Calculated properties

According to DFT-LDA, InGaB3Sb5 (space group Cm) (remark: doubtful: it includes the strain energy of another functional's geometry) has a formation energy of 0.35 eV/atom.
At the HSE06 hybrid DFT level, KLiF2 (space group R-3m) (remark: doubtful: it includes the strain energy of another functional's geometry) shows a formation energy of -2.76 eV/atom.
At the DFT-LDA level, BeCdSSe (space group Pmc21) (remark: doubtful: it includes the strain energy of another functional's geometry) shows a formation energy of -0.76 eV/atom.
According to SevenNet-l3i5+D3(BJ) (machine-learned potential), cubic HfRhP (space group #216) has a formation energy of -0.95 eV/atom.
According to PET-MAD-S 1.6+D3(BJ) (machine-learned potential), monoclinic CdZn3Se2Te2 (space group #8) has a formation energy of -0.67 eV/atom.
According to HSE06 hybrid DFT, monoclinic Sc4HfZrN4 (space group #12) has a formation energy of -1.60 eV/atom.
At the r2SCAN meta-GGA level, monoclinic CaScCuTe3 (space group #11) shows a formation energy of -1.26 eV/atom.
At the r2SCAN meta-GGA level, trigonal In3PSb2 (space group #156) shows a formation energy of -0.23 eV/atom.
As measured, CuInS2 (I-42d) has a formation enthalpy of -221.7 kJ/mol. At the DFT (PBEsol) level, CuAu-ordered CuInS2 (space group P-4m2) shows a formation energy of -0.51 eV/atom.
At the SevenNet-l3i5 (machine-learned potential) level, monoclinic Sn7Ge6Pb3 (space group #6) shows a formation energy of 0.09 eV/atom.
As measured, Si3N4 (P31c) has a formation enthalpy of -828.7 kJ/mol (powder, 298.15 K, fluorine combustion calorimetry). At the WC level, alpha-silicon nitride (remark: doubtful: it includes the strain energy of another functional's geometry) shows a formation energy of -1.16 eV/atom.
According to DFT (PBEsol), rhombohedral Re2SSeTe2 (space group #160) (remark: doubtful: it includes the strain energy of another functional's geometry) has a formation energy of 0.11 eV/atom.
At the DFT (PBEsol) level, Rh7Pt (space group Fm-3m) shows a formation energy of -0.01 eV/atom.
According to HSE06 hybrid DFT, monoclinic CaRuO4F (space group #12) has a formation energy of -1.64 eV/atom.
According to AM05, monoclinic Cu5Sn (space group #5) (remark: doubtful: it includes the strain energy of another functional's geometry) has a formation energy of 0.00 eV/atom.
According to PET-OMat-S (machine-learned potential), tetragonal MgRh2In (space group #123) has a formation energy of -0.51 eV/atom.